[DFT-PBEsol] LiRhIn₂ (Fm-3m): heat of formation = -0.44 eV per atom
[GW (G₀W₀@PBE)] ScInN₂ (P4/mmm), +1% uniaxial strain along [001]: computed minimum direct band gap = 1.718 eV
[HSE06@PBE] GeSiO₄ (Cmmm), +0.5% biaxial strain in the (100) plane: computed band gap = 4.48 eV
[PET-MAD-S 1.6 (machine-learned potential)] SnZnTe2 (P-4m2) (remark: without LO-TO splitting): highest Γ-point phonon frequency = 160 cm-1
[DFT-PBE] Hf₃NbFe₈ (P3m1), +1.6% uniaxial strain along [0001]: mean transverse normal strain = -0.407 %
[DFT-PBEsol] B2 MgAg (Pm-3m), at 2 GPa: mean density of states in a window of roughly ±0.2 eV centred on E_F = 0.270 states/eV per atom, average v_F = 13.32 10⁵ m/s, melting temperature T_m = 1228 K [observed: MgAg (Pm-3m) at ambient pressure: melting point 1093 K]
[DFT (r2SCAN)] PbCdSe₂ (P3m1): cell length a = 4.359 Å, cell length c = 8.200 Å, density ρ = 5.878 g/cm^3, mean nearest-neighbour distance = 2.728 Å
[DFT-PBEsol] GeSi₂C₂ (R3m): volume per atom = 12.4 A^3/atom
[r2SCAN+rVV10] HfPt₂Se₆ (P-3m1) (remark: doubtful: it includes the strain energy of another functional's geometry): heat of formation = -0.81 eV per atom
[MACE-MPA-0 (machine-learned potential)] Cs2LiInCl6 (P4/mmm), -0.8% biaxial strain in the (001) plane (remark: doubtful: it relaxed to a cell whose proportions differ from the given one's by over 8%): volume per atom = 32.0 A^3/atom [observed: unstrained Cs2LiInCl6 (R-3m): volume 28.02 Å³/atom (diffraction)]
[DFT-PBEsol] MgIn₃ (Pm-3m): density ρ = 6.422 g/cm^3, mean nearest-neighbour distance = 3.230 Å, cell length a = 4.568 Å, mean bond length between the Mg site and its 12 nearest neighbours = 3.230 Å [observed: a = 4.6 Å (L1_2 (AuCu3 type))]
[DFT-PBE] Ta3VO10 (Amm2), +0.75% biaxial strain in the (100) plane: volume per atom = 17.0 A^3/atom
[LAK] GeSb₂S₂Te₂ (R3m) (remark: doubtful: the gap is so narrow that the bands may be inverted): CBM effective mass = 0.07 m₀
[PET-OMat-S (machine-learned potential)] CdZnSeTe (R3m), -3.6% biaxial strain in the (10-10) plane, other dimensions held: minimum optical phonon frequency ω_min at the Γ point (imaginary modes negative) = 30.18 cm-1
[DFT-PBEsol] GaAl2N3 (P3m1), +1% biaxial strain in the (11-20) plane: out-of-plane strain normal to (11-20) = -0.498 %
[DFT-PBE] ScLaAl2O6 (P-3m1): bulk modulus K = 165 GPa
[PBE+U] MnSn2O5 (Cmcm): cell length a = 4.003 Å, length of lattice vector b = 10.65 Å, cell length c = 10.56 Å
[PBE+D3(BJ)] Li2GeTeO6 (R3), +2% biaxial strain in the (0001) plane, other dimensions held: CBM effective mass = 0.55 m₀
[HSEsol] MgZn₅S₃Se₃ (Pm): computed band gap = 2.68 eV
[GW (G₀W₀@PBE)] BaPbZr₂O₆ (Pmm2), -3% biaxial strain in the (001) plane: computed minimum direct band gap = 5.096 eV
[TPSS] hexagonal Mg₂Ni: mean density of states in a window of roughly ±0.4 eV centred on E_F = 0.503 states/eV per atom
[SevenNet-0 (machine-learned potential)] Ta2NbP3 (Amm2): Voigt–Reuss–Hill shear modulus = 79.83 GPa, Young's modulus E in the Hill approximation = 208.1 GPa, Poisson's ratio (Voigt–Reuss–Hill average) = 0.303, polycrystalline longitudinal elastic wave velocity v_l = 5.467 km/s, S-wave velocity of the polycrystalline material = 2.905 km/s, Debye temperature derived from elastic moduli = 383.3 K
[DFT-PBE] Ga₂BAs₃ (P3m1), +3.6% biaxial strain in the (10-10) plane, other dimensions held: mean nearest-neighbour distance = 2.323 Å, shortest bond length from As to its first coordination sphere = 2.123 Å, maximum first-shell bond length around arsenic = 2.583 Å
[BLYP] TiGeO₄ (F-43m), at 1.5 GPa: volume per atom = 23.4 A^3/atom